First-principles data

| compound | symmetry | system | theory | calculated band gap [eV] | measured |
|---|---|---|---|---|---|
| rhombohedral LiNiTe2 | R-3m, no. 166 | - | PBEsol+DMFT | 0.0 | - |
| hexagonal AgAl3AuSr | P63/mmc, no. 194 | - | r²SCAN+SOC | 0.0 | - |
| hexagonal CuS | P63mc, no. 186 | -1.2% biaxial strain in the (0001) plane | AM05 | 0.0 | - |
| hexagonal AgLaO2 | P63/mmc, no. 194 | - | LDA+U | 2.8 | - |
| rhombohedral NaOTl | R-3m, no. 166 | - | DD-RSH-CAM | 2.4 | - |
| cubic Pt7Sb | Fm-3m, no. 225 | - | DFT-HSE06 | 0.0 | - |
| orthorhombic Mg2O4SnZn | Pmm2, no. 25 | - | TASK | 2.1 | - |
| tetragonal Pd4ScZn6Zr | I4mm, no. 107 | - | r²SCAN+D3(BJ)+SOC | 0.0 | - |
| orthorhombic La2PdSi3 | Pmm2, no. 25 | - | DFT-r2SCAN | 0.0 | - |
| trigonal Ag2AlO4Sc | P-3m1, no. 164 | 1 + 1 superlattice | LC-ωPBE | 8.5 | - |
| tetragonal BaCuSn3 | I4mm, no. 107 | +1% biaxial strain in the (100) plane, other dimensions held | DFT-r2SCAN | 0.0 | - |
| monoclinic Ge3PbSi3Sn | Pm, no. 6 | - | r²SCAN+SOC | 0.0 | - |
| tetragonal Mg4O5Ta | I4/m, no. 87 | - | DFT-r2SCAN | 0.0 | - |
| tetragonal InN7Sc6 | I4/mmm, no. 139 | - | DFT-HSE06 | 1.1 | - |
| rhombohedral AuFRb2 | R-3m, no. 166 | - | DFT-PBEsol | 1.8 | - |
| rhombohedral CaSe | R3m, no. 160 | - | GW (G0W0@HSE06) | 4.1 | CaSe (Fm-3m): band gap 3.85 eV |